| Compound | Symmetry | Functional | Result | observed |
|---|---|---|---|---|
| BaBOF3 | P41212 | DFT-r2SCAN | theoretical direct band gap 8.17 eV | - |
| low-temperature phase MnBi | P63/mmc | DFT-r2SCAN | largest local moment 4.13 μ_B; magnetic polarization J 0.95 T; magnitude of the spin polarization at the Fermi level 24 %; magnetic energy difference ΔE = E_other − E_FM (lowest-energy other order) 98 meV per magnetic atom | ordered moment 3.5 μB (single crystal, for Mn, 300 K, single-crystal neutron diffraction), saturation magnetisation 0.779 T (hexagonal) |